Calculations on a 2D slab of romarchite (SnO) (2 monolayers) with rev-vdW-DF2 yield an energy of cleavage of 0.42 J/m^2. With MACE-MPA-0 (machine-learned potential), we obtain for SrSnP (space group P4/nmm, tetragonal) a volume of 28.9 Å3/atom. Calculations on a sheet of Hf3S4Se2 with MS2 yield a valence band maximum below the vacuum level of 6.20 eV. Calculations on the (110) surface of SnO2 (space group I-42d) (8.3 Å film) with r2SCAN yield a valence band maximum below the vacuum level of 8.43 eV. Experimentally, SnO2 (P42/mnm) has an ionisation energy of 7.9 eV (valence band maximum relative to vacuum). Calculations on TiPdAlAs (space group Pmn21) with PET-OMat-S (machine-learned potential) (remark: without LO-TO splitting) yield a top zone-centre optical mode of 303 cm^-1. Calculations on a neutral niobium antisite on the aluminum site in Heusler NbRu$_{2}$Al (pure-element reservoirs, 32-atom supercell) with r2SCAN yield an energy of formation of 2.28 eV. With PBEsol, we obtain for LuInScAlO$_{6}$ (space group R3, rhombohedral) (remark: doubtful) a m$_{h}$* (harmonic average over directions) of 1.971 m0. Calculations on InGa2Al3N6 (space group Cm) with PBE yield a calculated bandgap of 1.71 eV. With PBEsol, we obtain for inverse perovskite Sc$_{3}$AlC a lattice parameter along the a axis of 4.471 Å. As measured, it has a = 4.48 Å (powder). With PBE, we obtain for a (110)-oriented CuAu-type NiPt surface (11.5-Å-thick slab) an electronic density of states near the Fermi level (within about 0.2 eV) of 1.508 states/eV per atom, a near-E$_{F}$ spin polarization of -56.08 % and a maximum local spin moment of 0.813 Bohr magnetons. With HSEsol, we obtain for a (11-20)-oriented ordered AlP$_{0.5}$As$_{0.5}$ surface (space group P3m1, trigonal) (11.9-Å-thick slab) a calculated bandgap of 2.27 eV. With PBEsol, we obtain for a neutral sulfur vacancy defect (site 3 of 5) in ordered W$_{0.25}$Mo$_{0.75}$S$_{1.25}$Se$_{0.75}$ (space group Pm, monoclinic) (pure-element reservoirs, 24-atom supercell) (remark: doubtful: it includes the strain energy of another functional's geometry) an energy of formation of 3.41 eV. Calculations on a neutral germanium vacancy defect (site 8 of 9) in ordered Ge$_{0.5625}$Si$_{0.4375}$ (space group Pm, monoclinic) (Ge-rich case, periodic cell with 32 atoms) with r2SCAN (remark: doubtful: it includes the strain energy of another functional's geometry) yield an energy of formation of 3.12 eV. Calculations on RbFeS2 (space group C2/c) with r2SCAN yield a net magnetic moment μ of 0.75 μB per atom. With r2SCAN, we obtain for the (010) surface of AlNbO4 (space group Pbcn) (5.6 Å film) a valence band maximum below the vacuum level of 7.76 eV. Calculations on ordered Hf$_{0.25}$Zr$_{0.75}$PtGe (space group P-43m, cubic) with HSEsol yield a calculated bandgap of 1.62 eV. With PBE+D3(BJ), we obtain for BiSbTe3 (space group R3m) a volume of 32.4 Å3/atom. With r2SCAN, we obtain for Mg$_{2}$ZnO$_{3}$ (space group I4/mmm, tetragonal) (at a (001) biaxial strain of +1.6%) a calculated width of the largest electronic gap close to E$_{F}$ of 3.138 eV and a calculated ε(lowest unoccupied) − ε(highest occupied) of 3.138 eV. With HSE06, we obtain for cubic BAs (space group F-43m) a calculated bandgap of 1.88 eV. In experiments on it, the band gap is 1.82 eV (zincblende). Calculations on the (10-10) surface of Mg10CdPb (space group P-62m) (9.5 Å film) with PBEsol yield a vacuum work function of 3.59 eV. With PET-OMAD-S (machine-learned potential), we obtain for a (11-20)-oriented Hf$_{2}$Ti$_{2}$C$_{3}$N surface (space group R-3m, rhombohedral) (4.7-Å-thick slab) a γ$_{surf}$ of 3.67 J/m^2. Calculations on HfZr$_{4}$C$_{2}$N$_{3}$ (space group Cm, monoclinic) with PBEsol yield an electronic density of states near the Fermi level (within about 0.4 eV) of 0.243 states/eV per atom. Calculations on selenium on the chlorine site in antiperovskite Li$_{3}$OCl (sublattice concentration 1/8) with PBE yield a total spin moment per cell of 0.972 Bohr magnetons and a maximum local spin moment of 0.170 Bohr magnetons. With PET-OMAD-S (machine-learned potential), we obtain for the (100) surface of InAl2P3 (space group Imm2) (8.0 Å film) a γ$_{surf}$ of 0.89 J/m^2.